Q: What does HSE06 give for a neutral C vacancy in Sn3SiC4 in P-43m (32-atom cell)?
A: The calculated largest energy gap near the Fermi level is 1.259 eV and the calculated energy gap between occupied and unoccupied states is 0.000 eV.

Task: estimate the PBE result for the point defect As_Si in V6GaSi in Pm-3 (1 in 4).
Answer: substitutional energy 0.0 eV

Task: estimate the PET-OMat-S (machine-learned potential) result for In substituting for Pb in rock-salt PbSe in Fm-3m (1 in 16).
Answer: substitutional energy 0.4 eV

Task: estimate the PBE result for the (100) surface plane of ordered Ga0.4Al0.6As0.2Sb0.8 in Imm2 (6.5 Å film).
Answer: ionisation energy 4.8 eV

Q: What does r2SCAN give for ThWB4 in Cmmm?
A: The V/N is 11 Å3/atom.

Q: What does PBEsol give for the point defect O_i (q = 0) in trigonal tellurium (27-atom cell)?
A: The calculated energy gap between occupied and unoccupied states is 0.022 eV.

Q: What does HSE06 give for a nanosheet of BiSbSeTe2?
A: The calculated band gap is 1.2 eV.

Task: estimate the PBE result for ordered InAl0.75Ga0.25O3 in R3 (remark: doubtful: the cell and its end members may not have kept one structure).
Answer: energy of mixing ΔE_mix (reference states: InAlO3 and InGaO3, both in space group R32) 0.712 meV/atom

Task: estimate the r2SCAN result for the (100) surface plane of TiSi2-type titanium digermanide (3.7 Å film).
Answer: density of states within about 0.2 eV of the Fermi energy 0.564 states/eV per atom

Q: What does PBE give for wurtzite tin carbide (under -0.75% of biaxial strain in the (0001) plane)?
A: The calculated largest energy gap near the Fermi level is 0.828 eV and the calculated energy gap between occupied and unoccupied states is 0.828 eV.

Task: estimate the LDA result for a nanosheet of ordered In0.5Ga0.5S in P-3m1 (1 layer) (remark: doubtful).
Answer: ionisation energy 6.7 eV

Task: estimate the r2SCAN result for the (010) surface of HgZn5Te6 in Cm (13.0 Å film).
Answer: conduction band minimum below the vacuum level 3.6 eV

Task: estimate the PBE result for the point defect V_Hf (q = 0) (next to 3 C and 3 N) in Hf3CN2 in P-3m1 (under +0.8% of biaxial strain in the (0001) plane ({111} on the underlying cubic axes), 24-atom cell).
Answer: average outward displacement of the defect's nearest neighbors 0.100 angstrom and max. displacement of host atoms 0.127 angstrom

Q: What does r2SCAN give for ordered Sn0.375Si0.625 in Pm?
A: The cell length a is 7.192 angstrom, the length of lattice vector b is 4.130 angstrom, the lattice constant c is 13.75 angstrom and the conventional unit cell angle β is 99.91 °.

Measurements on bulk Au (Fm-3m) find a band gap of 0 eV (a metal, no gap).
Task: estimate the r²SCAN+D3(BJ) result for the (111) surface plane of gold (Au) (7.1 Å film).
Answer: calculated band gap 0.0 eV

Task: estimate the PBEsol result for V12FeCoNi2 in Fm-3.
Answer: formation energy from the elements -0.2 eV atom⁻¹

Task: estimate the LDA result for the (010) surface plane of ordered NiGe0.5Si0.5 in Pmc2_1 (5.7 Å film).
Answer: density of states within about 0.2 eV of the Fermi energy 0.640 states/eV per atom

Q: What does PBE+D3(BJ) give for a neutral Se vacancy in Ga2TeSe in P63mc (32-atom cell)?
A: The average outward displacement of the defect's nearest neighbors is -0.115 angstrom and the max. displacement of host atoms is 0.531 angstrom.

Measurements on In0.5Al0.5N (alloy, wurtzite, P63mc) find an optical gap of 2.56 eV (film, sputtered on sapphire, degenerate n-type 10^20-10^21 cm-3, Burstein-Moss shifted).
Task: estimate the PBEsol result for the (110) surface plane of ordered In0.5Al0.5N in I-42d (10.0 Å film).
Answer: calculated band gap 1.0 eV

Q: What does PBEsol give for Rb2Cu2Ti2P3N in Fmm2?
A: The V/N is 22 Å3/atom.

Experimentally, YTaO4 (P2/c) has a volume of 12.22 Å³/atom (diffraction).
Q: What does MACE-MPA-0+D3(BJ) (machine-learned potential) give for M'-yttrium tantalate?
A: The V/N is 12 Å3/atom.

Task: estimate the PBEsol result for the (001) surface plane of ordered Hf0.5Ti0.5O2 in P-42_1m (18.5 Å film).
Answer: average nearest-neighbor distance 1.910 angstrom, z_max − z_min of the slab's atomic positions 16.98 angstrom and min. internuclear distance 1.830 angstrom

Task: estimate the PBEsol result for the (010) surface plane of CaMgC2N4 in C2/m (8.6 Å film).
Answer: calculated band gap 3.1 eV

Q: What does PBEsol give for B1 germanium carbide?
A: The density of states within about 0.2 eV of the Fermi energy is 0.420 states/eV per atom and the average Fermi velocity is 6.989 10⁵ m/s.

Q: What does HSE06 give for the (11-20) surface plane of MgPbO3 in R3c (10.8 Å film)?
A: The conduction band minimum below the vacuum level is 5.9 eV.

Task: estimate the PBEsol result for Sb substituting for Zn (site 1 of 2) in CdZnS2 in P3m1 (1 in 8) (remark: doubtful: the moment doesn't fit the electron count, so bands are partly filled on this k-mesh).
Answer: total spin magnetic moment of the cell 0.779 μ_B and largest single-site spin moment (m_max) 0.194 μ_B

Task: estimate the PBEsol result for the (10-10) surface plane of HfTi2N3 in P-3m1 (5.3 Å film).
Answer: specific surface energy 3.0 J/m^2

Task: estimate the PBE result for the (010) surface plane of WMo2 in Fmmm (8.9 Å film).
Answer: work function φ 4.7 eV

Q: What does WC give for a film with its surfaces parallel to the (10-10) planes of vanadium phosphide (VP) (about 8 Å thick, with Se for the outermost P) (remark: doubtful)?
A: The magnetic moment is 0.0 μB/atom.

Q: What does PBE give for the (11-20) surface plane of GeSiCSn in P3m1 (3.7 Å film)?
A: The ionisation energy is 4.9 eV.

Task: estimate the PBEsol result for WC-type tantalum arsenide.
Answer: cell length a 3.375 angstrom and lattice constant c 3.459 angstrom

Q: What does SevenNet-0 (machine-learned potential) give for the point defect Ta_W in tungsten digermanide (WGe2) in Immm (under +0.8% of biaxial strain in the (100) plane, 1 in 9)?
A: The substitutional energy is -0.5 eV.